Computed values

AlCdScO4 (space group R3m)
functional: GGA-PBEsol
volume: 11.7 Å³/atom

CdZnMg4Se6 (space group C2/m)
functional: r²SCAN
volume: 20.7 Å³/atom

B2AsBi (space group P-4m2)
functional: PET-OMAD-S (machine-learned potential)
volume: 16.6 Å³/atom

Ti2N (space group P63/mmc)
functional: HSE
volume: 12.4 Å³/atom
experiment: Ti2N (I41/amd): volume = 12.58 Å³/atom (diffraction)

Ga6InP7 (space group Imm2)
functional: MACE-MPA-0 (machine-learned potential)
volume: 21.7 Å³/atom

FeMn2Ti3 (space group P4/mmm)
functional: MACE-MPA-0 (machine-learned potential)
volume: 13.1 Å³/atom

beta-BeO
functional: PET-MAD-S 1.6 (machine-learned potential)
volume: 7.1 Å³/atom
experiment: volume = 6.97 Å³/atom (diffraction)

BiCoZr (space group F-43m), -2% axial strain in the [110] direction
functional: GGA-PBEsol
volume: 19.1 Å³/atom